Simulation summary

Crystal  Space group  lab value  Functional  V/N [Å^3/atom]
rhombohedral LiAc4AsTe4  R-3m  -  r²SCAN  35.4
cubic Ta4Ni2C  Fd-3m  -  r²SCAN  14.0
monoclinic Hg3O2Cl2  P2_1/c  volume 19.73 Å³/atom (diffraction)  r²SCAN  19.8
rhombohedral lanthanum oxide fluoride  R-3m  volume 15.96 Å³/atom (diffraction)  r²SCAN  15.9
rock-salt zirconium monosulfide  -  ZrS (P4/nmm): volume 19.88 Å³/atom (diffraction)  r²SCAN  17.8
monoclinic Sr2(CN2)Cl2  C2/m  volume 20.98 Å³/atom (diffraction)  r²SCAN  21.2
Ba3Mg6Bi5Sb  Pnma  -  HSE06  33.2
orthorhombic CaZn2  Imma  -  r²SCAN  20.6
rhombohedral LaEuN2  R-3m  -  r²SCAN  17.4
rhombohedral NaSr4N2I3  R-3m  -  r2SCAN+rVV10  27.4
orthorhombic Sr2GdAlO5  Fmmm  -  r²SCAN  13.6
CdZnSnF6  P-421m  -  r²SCAN  14.4
rhombohedral NaBa2MoO6  R3m  -  r2SCAN+U  14.6
Mg2Zn5Ge4TeO18  P3  -  PBEsol  10.1
tetragonal ZrPd  P4/nmm  -  r²SCAN  18.7
rhombohedral Ir3Se8  R-3  -  r²SCAN  19.8
Ti5SbTe2  I4/mcm  -  r²SCAN  18.5
YAl2Si2  P-3m1  volume 20.06 Å³/atom (diffraction)  r²SCAN  20.0
cubic LiPtAl2  Fm-3m  volume 13.44 Å³/atom (diffraction)  r2SCAN+rVV10  13.7
Cs2Pd2Pt  P-3m1  -  r²SCAN  41.1
tetragonal RbCoO2  I-42d  -  r²SCAN  15.9
trigonal lithium hexafluorostannate (Li2SnF6)  P-31m  -  r2SCAN+rVV10  10.5
tetragonal MgPb  P4/mmm  -  r²SCAN  25.6
IrZnSn  F-43m  -  r²SCAN  19.0